Computed values

| Compound | Symmetry | System | measured | Method | Remark | Result |
|---|---|---|---|---|---|---|
| Hf2Ta2V3C7 | R-3m | Zr_Hf defect, 25% Zr-doped | - | BLYP | - | N(E) within ~0.4 eV of EF 0.461 states/eV per atom |
| IrCuS3 | C2/m | - | - | optPBE-vdW | - | N(E) within ~0.4 eV of EF 0.513 states/eV per atom |
| TiIrO4 | I41md | - | - | BLYP | doubtful: the average over energy may be far from the value at the Fermi level itself, and can even change the other way | N(E) within ~0.4 eV of EF 0.437 states/eV per atom |
| LaZrNi4Ga2 | P-6m2 | Pb_Ga defect, substitution level 1/8 | - | DFT-r2SCAN | - | N(E) within ~0.4 eV of EF 0.674 states/eV per atom |
| Sr8AuN4 | R-3m | La_Sr defect (site 1 of 2), substitution level 1/16 | - | BEEF-vdW | - | N(E) within ~0.4 eV of EF 0.303 states/eV per atom |
| Ti2NiB2 | P4/mbm | - | - | mBEEF | - | N(E) within ~0.4 eV of EF 0.543 states/eV per atom |
| Ni3Cu | Cmmm | - | - | SOGGA | - | N(E) within ~0.4 eV of EF 1.498 states/eV per atom; spin polarization near the Fermi level -45.12 %; largest local magnetic moment (spin contribution) 0.508 μB |
| Y5Ge3 | P63/mcm | Bi substituting for Y (8-fold site), 1 in 20 | - | DFT-r2SCAN | - | N(E) within ~0.4 eV of EF 0.553 states/eV per atom |
| Ru6RhAl7 | P4/mmm | - | - | DFT-PBEsol | - | N(E) within ~0.4 eV of EF 0.690 states/eV per atom; modulus of rigidity (Hill average) 115.8 GPa; Hill Young's modulus EH 295.3 GPa; C11 344.3 GPa; C12 156.0 GPa; C13 155.3 GPa |
| Cr3Si-type Mo3Pt | - | Co_Pt defect, substitution level 1/8 | - | r²SCAN+rVV10 | - | N(E) within ~0.4 eV of EF 0.951 states/eV per atom; spin polarization near the Fermi level -6.81 %; net spin magnetic moment per cell 2.836 μB; largest local magnetic moment (spin contribution) 1.848 μB |
| TiAg2 | P4/nmm | - | - | DFT-r2SCAN | - | N(E) within ~0.4 eV of EF 0.486 states/eV per atom |
| In3GaN2As2 | Amm2 | - | - | DFT-HSE06 | - | N(E) within ~0.4 eV of EF 0.098 states/eV per atom |
| FeCoHfSi2 | I-4m2 | - | - | DFT-r2SCAN | - | N(E) within ~0.4 eV of EF 0.453 states/eV per atom |
| YCu2Zn3 | P6/mmm | Ti substituting for Y, 1 in 6 | - | DFT-PBEsol | - | N(E) within ~0.4 eV of EF 0.470 states/eV per atom |
| TiCu2Al | Fm-3m | - | - | WC | - | N(E) within ~0.4 eV of EF 0.469 states/eV per atom |
| Ti2CuPt2 | Fmm2 | - | - | DFT-r2SCAN | - | N(E) within ~0.4 eV of EF 0.845 states/eV per atom |
| Ba5SbP2 | Fmmm | neutral V_Ba defect (4-fold site), calculated in a cell of 32 atoms | - | DFT-PBEsol | - | N(E) within ~0.4 eV of EF 0.438 states/eV per atom |
| Ta3B2 | P4/mbm | Cd_Ta defect (6-fold site), substitution level 1/24 | - | DFT-PBEsol | - | N(E) within ~0.4 eV of EF 0.322 states/eV per atom |
| AgAl | P3m1 | Zn_Al defect (site 1 of 3), 16.7% Zn-doped | - | mBEEF | - | N(E) within ~0.4 eV of EF 0.306 states/eV per atom |
| Ba4ZnAg3Pb4 | Imm2 | - | - | DFT-r2SCAN | - | N(E) within ~0.4 eV of EF 0.788 states/eV per atom |
| Ca3LaSn12 | P4/mmm | - | - | r²SCAN+SOC | - | N(E) within ~0.4 eV of EF 0.431 states/eV per atom |
| SiSn | Fmmm | neutral V_Si defect, calculated in a cell of 32 atoms | - | r²SCAN+D3(BJ)+SOC | - | N(E) within ~0.4 eV of EF 0.182 states/eV per atom |
| YRhPt2 | P4/mmm | neutral V_Y defect, calculated in a cell of 32 atoms | - | DFT-HSE06 | - | N(E) within ~0.4 eV of EF 0.701 states/eV per atom |
| Ti8Co5Ir3 | I4/mmm | - | - | DFT-PBEsol | - | N(E) within ~0.4 eV of EF 0.987 states/eV per atom; spin polarization near the Fermi level 17.03 %; largest local magnetic moment (spin contribution) 1.153 μB |
| LaRhSn2 | C2/m | Ba_La defect (14-fold site), substitution level 1/8 | - | DFT-r2SCAN | - | N(E) within ~0.4 eV of EF 0.488 states/eV per atom |
| Co7Pt | Fm-3m | Cu_Pt defect, substitution level 1/4 | - | DFT-r2SCAN | - | N(E) within ~0.4 eV of EF 0.861 states/eV per atom; spin polarization near the Fermi level -70.95 %; net spin magnetic moment per cell 53.86 μB; largest local magnetic moment (spin contribution) 1.980 μB |
| AlB2-type CrB2 | - | - | ordered moment = 0.5 μB (for Cr, in a cycloidal order, by neutron scattering, on a very thin sample) | DFT-PBEsol | - | N(E) within ~0.4 eV of EF 0.753 states/eV per atom; spin polarization near the Fermi level 43.64 %; largest local magnetic moment (spin contribution) 0.595 μB |
| IrSb | P63/mmc | Ru_Ir defect, substitution level 1/24 | - | optB86b-vdW | - | N(E) within ~0.4 eV of EF 0.500 states/eV per atom |
| Mn6Al19Ga | Cm | - | - | DFT-r2SCAN | - | N(E) within ~0.4 eV of EF 0.389 states/eV per atom; spin polarization near the Fermi level -14.24 %; largest local magnetic moment (spin contribution) 2.140 μB |
| La2Ta2O5Se2 | I4/mmm | neutral V_Se defect, calculated in a cell of 33 atoms | - | DFT-r2SCAN | - | N(E) within ~0.4 eV of EF 0.326 states/eV per atom |
| Ca3Ag7Zn2 | C2/m | - | - | r²SCAN+D3(BJ)-ATM | - | N(E) within ~0.4 eV of EF 0.461 states/eV per atom |
| Sc5SiS5 | C2/m | - | - | DFT-HSE06 | - | N(E) within ~0.4 eV of EF 0.181 states/eV per atom |